DFT results

crystal	space group	system	method	remark	result	experiment
Cu4S6SiSn	Cm	under biaxial strain of -2.4% in the (001) plane	DD-PBE0	-	theoretical bandgap energy 1.12 eV	unstrained Cu2Sn0.5Si0.5S3 (alloy, Cc): band gap 1.4 eV
Se5Te3Zn8	P3m1	-	PBEsol	without LO-TO splitting	highest phonon wavenumber at q = 0 (without LO–TO splitting) 238 1/cm	-
La3O4I	P4/mmm	-	AM05	doubtful	hole effective mass (harmonic mean over directions) 2.111 mₑ	-
BaGe2SrZn2	P-3m1	-	AM05	-	electronic density of states near the Fermi level (within about 0.2 eV) 0.243 states/eV per atom	-
GaPSc2	Cmcm	under biaxial strain of -1% in the (001) plane	PBEsol	-	volume 18.5 Å³/atom	-
CdMgSSe	R3m	-	PBEsol	-	theoretical bandgap energy 1.15 eV	-
LaAg2Al2	I4/mmm	at 6 GPa	PBEsol+SOC	without LO-TO splitting	highest phonon wavenumber at q = 0 (without LO–TO splitting) 384 1/cm	-
In3Sc2Sr	P4/mmm	-	PBEsol	-	ρ0λ along c 56.53 10⁻¹⁶ Ω m²	-
Cd3Hg2S4Se	R3m	-	r²SCAN	-	volume 26.3 Å³/atom	-
ZrNbAl4	F-43m	+1% biaxial strain in the (001) plane, other dimensions held	r²SCAN	-	theoretical bandgap energy 0.00 eV	-
In3AlP4	R3m	-	r²SCAN	without LO-TO splitting	highest phonon wavenumber at q = 0 (without LO–TO splitting) 437 1/cm	-
HfNi2B2	Fmmm	-	vdW-DF	-	electronic density of states near the Fermi level (within about 0.4 eV) 0.542 states/eV per atom	-
GaPTe2	R-3m	-	PBEsol	-	volume 23.8 Å³/atom	-
Te4Ti3Zr3	Amm2	+2% [100] uniaxial strain	rVV10	-	softest optical mode frequency at q = 0 (negative if unstable) 57.24 1/cm	-
AlCo2Cu2Ru3	I4mm	-	optB86b-vdW	-	electronic density of states near the Fermi level (within about 0.4 eV) 1.123 states/eV per atom; near-EF spin polarization -14.19 %; maximum atom-resolved spin moment 1.046 μ_B	-
CuHfPdPt	I-4m2	-	PBEsol	-	volume 15.1 Å³/atom	-